Calculated properties

- V4AuC2S [P-6m2]: MACE-MPA-0 (machine-learned potential) E_form -0.6 eV/atom
- ordered Ga0.2Al0.8N [Imm2, no. 44]: PBEsol E_form -1.3 eV/atom
- ordered GaP0.5As0.5 [P2_1/m, no. 11]: MS2 (remark: doubtful: it includes the strain energy of another functional's geometry) E_form -0.2 eV/atom
- Ti2GaN [R3m, no. 160]: rSCAN E_form -1.3 eV/atom
- Li2Ca2SbBi [P-6m2, no. 187]: SevenNet-l3i5 (machine-learned potential) E_form -0.8 eV/atom
- CsMgCuSe2 [Cmme, no. 67]: PET-OMat-S (machine-learned potential) E_form -1.0 eV/atom
- SrCO3 [C2/m]: revTPSS (remark: doubtful: it includes the strain energy of another functional's geometry) E_form -2.3 eV/atom [measured: SrCO3 (SOL-A): formation enthalpy = -291.55 kcal/mol (298 K)]
- Au4Pd3 [I4/mmm, no. 139]: SevenNet-l3i5 (machine-learned potential) E_form -0.1 eV/atom
- Hf2Mo2CN3 [P4/mmm, no. 123]: SevenNet-0 (machine-learned potential) E_form -0.9 eV/atom
- Hf2V3Pt [R-3m]: mBEEF E_form -0.5 eV/atom
- SrHfO3 [R-3c, no. 167]: WC E_form -3.6 eV/atom [measured: SrHfO3 (Pnma): formation enthalpy = -1784 kJ/mol (298 K, Kubaschewski's thermochemical tables)]
- Mo2Si [P-31m]: HSE06 E_form 0.3 eV/atom
- ordered CsPbI2Cl0.5Br0.5 [Amm2, no. 38]: r2SCAN E_form -1.4 eV/atom
- Pt3Cd [Pm-3m]: HSE06 E_form -0.3 eV/atom
- BeInAlSe4 [I-4, no. 82]: r²SCAN+D3(BJ)-ATM (remark: doubtful: it includes the strain energy of another functional's geometry) E_form -0.9 eV/atom
- CaAuSi3 [I4mm]: r²SCAN+SOC E_form -0.4 eV/atom
- BaPtCuZn [R3m, no. 160]: SevenNet-l3i5 (machine-learned potential) E_form -0.5 eV/atom
- MnFeZnAl3 [I4/mmm, no. 139]: HSE06 (remark: doubtful: it relaxed to a cell whose proportions differ from the given one's by over 8%) E_form 0.0 eV/atom
- BaPt2In2 [I4/mmm, no. 139]: r2SCAN E_form -0.8 eV/atom
- CaTeO4 [P2/c, no. 13]: GAM (remark: doubtful: it includes the strain energy of another functional's geometry) E_form -1.6 eV/atom
- Pt6SiGe3 [C2/m]: r2SCAN E_form -0.5 eV/atom
- ordered Cd0.25Hg0.25Zn0.5Te [Cm, no. 8]: HSE06 E_form -0.5 eV/atom
- ordered RuGa0.5Al0.5 [P4/mmm, no. 123]: LDA E_form -0.5 eV/atom
- V6MoRh [Cmmm, no. 65]: r2SCAN E_form -0.2 eV/atom